Calculated properties

DFT (r2SCAN) gives HfTiVN3 (P3m1, trigonal) (biaxial ε∥ = -1.6%, (0001) plane) a density of electronic states g(E) within roughly 0.2 eV on either side of the Fermi level of 0.473 states/eV per atom, a strain energy of 7.438 meV/atom and a mean in-plane stress σ∥ (positive = tensile) of -7.830 GPa.
DFT (r2SCAN) predicts that ZrPd6In (P4/mmm, tetragonal) has a mass density of 10.96 g/cc, an average nearest-neighbour interatomic distance of 2.814 Å, a unit-cell edge length a of 4.003 Å, a lattice constant c of 7.985 Å and a ⟨dNN⟩ (Zr site, 12-fold coordination) of 2.816 Å.
PET-OMat-S (machine-learned potential) gives 3C-SiC an atomic volume of 10.5 Å³ per atom. In the lab, it shows a volume of 10.35 Å³/atom (diffraction).
HSE12s predicts that Ge5SiN8 (F-43m) (-1.5% biaxial strain in the (111) plane) has a computed VBM–CBM gap of 3.46 eV.
DFT-PBEsol gives Cu2GaAlSe3S (P1, triclinic) an E_f of -0.58 eV atom⁻¹.
DFT-PBEsol predicts that BaAgC2 (P4/mmm, tetragonal) has a density of electronic states g(E) within roughly 0.2 eV on either side of the Fermi level of 0.928 states/eV per atom, a single-crystal elastic constant C11 of 184.0 GPa, a single-crystal elastic constant C12 of 75.69 GPa, a single-crystal elastic constant C13 of 35.46 GPa, a single-crystal elastic constant C33 of 103.1 GPa and a single-crystal elastic constant C44 of 30.63 GPa.
DFT-PBEsol gives Cs2CaH2F2 (I4/mmm) an elastic-constant Debye temperature TD of 229.7 K.
PET-OMat-S (machine-learned potential) gives KNaTeBr6 (P312, trigonal) (+0.5% axial strain in the [11-20] direction) an atomic volume of 39.0 Å³ per atom.
PET-OMat-S (machine-learned potential) gives Sc4AsSe3 (Cmmm) (+3% biaxial strain in the (001) plane) (remark: without LO-TO splitting) a top zone-centre optical mode of 246 cm⁻¹.
HSE12s predicts that Ir3ZnGa2 (P4/mmm) has an atomic volume of 13.6 Å³ per atom.
PBEsol+DMFT gives Li5Ni (P-62m, hexagonal) a computed VBM–CBM gap of 0.00 eV.
DFT-PBEsol gives TaWCu2 (Pm, monoclinic) a frequency of the lowest Γ-point optical mode (negative values denote imaginary frequencies) of 75.60 cm⁻¹, an e-ph coupling constant of 0.390 and a 300 K electron mean free path of 6.579 nm.
optB88-vdW predicts that Ti2Rh4SiGe (Cmmm, orthorhombic) (+1.5% (001) biaxial strain, out-of-plane dimension fixed) has a computed VBM–CBM gap of 0.00 eV.
DFT-PBEsol predicts that CaZn (Cmcm) (remark: without LO-TO splitting) has a top zone-centre optical mode of 187 cm⁻¹.
PET-OMat-S (machine-learned potential) predicts that NbRuNiAl (F-43m, cubic) has a frequency of the lowest Γ-point optical mode (negative values denote imaginary frequencies) of 133.8 cm⁻¹.
DFT-PBEsol gives WO3 (P21/c) (+1.2% shear strain between [001] and [010]) a frequency of the lowest Γ-point optical mode (negative values denote imaginary frequencies) of 40.93 cm⁻¹.
DFT (r2SCAN) predicts that LiIrBi2O6 (R3, rhombohedral) (-3.6% (11-20) biaxial strain, out-of-plane dimension fixed) has a density of electronic states g(E) within roughly 0.2 eV on either side of the Fermi level of 0.454 states/eV per atom, a strain energy of 19.95 meV/atom and a mean in-plane stress σ∥ (positive = tensile) of -7.603 GPa.
HLE16 predicts that Sr2Hf3S8 (C2/m, monoclinic) (remark: doubtful) has a CBM effective mass of 0.98 mₑ.
hybrid DFT (HSE06) gives Mg2ZnCd3Se4Te2 (Cm, monoclinic) an ω_max(Γ) of the simulation cell of 306.3 cm⁻¹ and a ΔH_mix relative to MgZn2Se2Te (P3m1) and MgCd2Se2Te (P3m1) of 6.577 meV/atom.
vdW-DF-cx predicts that Nb3Mo4Cu (I4/mmm) has a density of electronic states g(E) within roughly 0.2 eV on either side of the Fermi level of 0.921 states/eV per atom.
hybrid DFT (HSE06) gives Ba3PdO4 (I4/mmm, tetragonal) an E_f of -2.09 eV atom⁻¹.
DFT-PBEsol gives Zr2AgAl (Pmm2) (on the lattice of Zr2AgIn) a density of electronic states g(E) within roughly 0.2 eV on either side of the Fermi level of 0.784 states/eV per atom, a ⟨vF⟩ of 2.895 10⁵ m/s, a ħω_p (directional average) of 3.540 eV and a ρ × λ (directional average) of 15.01 10⁻¹⁶ Ω m².
DFT (r2SCAN) gives Cs2TlInBr4 (P2/m, monoclinic) (remark: without LO-TO splitting) a top zone-centre optical mode of 89 cm⁻¹.
DFT-PBEsol predicts that Hf2TaSi6 (C222, orthorhombic) has an atomic volume of 15.2 Å³ per atom.
DFT (r2SCAN) predicts that LuAuO2 (P6_3/mmc, hexagonal) has a CBM effective mass of 0.61 mₑ.
DFT-PBEsol gives TaTiSi2 (Amm2) a bulk resistivity at room temperature of 25.3 micro-ohm cm.
DFT (r2SCAN) predicts that BaHOBr (P6_3mc, hexagonal) has an atomic volume of 23.8 Å³ per atom.
hybrid DFT (HSE06) predicts that Cd2Fe3Si (R-3m, rhombohedral) has a transverse wave speed cT in a polycrystalline solid of 2.932 km/s and an elastic-constant Debye temperature TD of 388.7 K.
r²SCAN+D3(BJ) predicts that Cu2CdSnSSe3 (Cm, monoclinic) (remark: doubtful: it includes the strain energy of another functional's geometry) has an E_f of -0.46 eV atom⁻¹.
DFT (r2SCAN) predicts that AgAlSe2 (P3m1) (-1% biaxial strain in the (0001) plane) has a strain energy of 1.873 meV/atom and a mean in-plane stress σ∥ (positive = tensile) of -1.382 GPa.
hybrid DFT (HSE06) gives CoCu7 (Fm-3m, cubic) (remark: not the ground state) a magnetic moment of 0.26 μ_B/atom.
HSE12 gives Ta2Co3Cu (R-3m, rhombohedral) ([0001]–[1-100] shear strain: +6.75%) a computed VBM–CBM gap of 0.00 eV.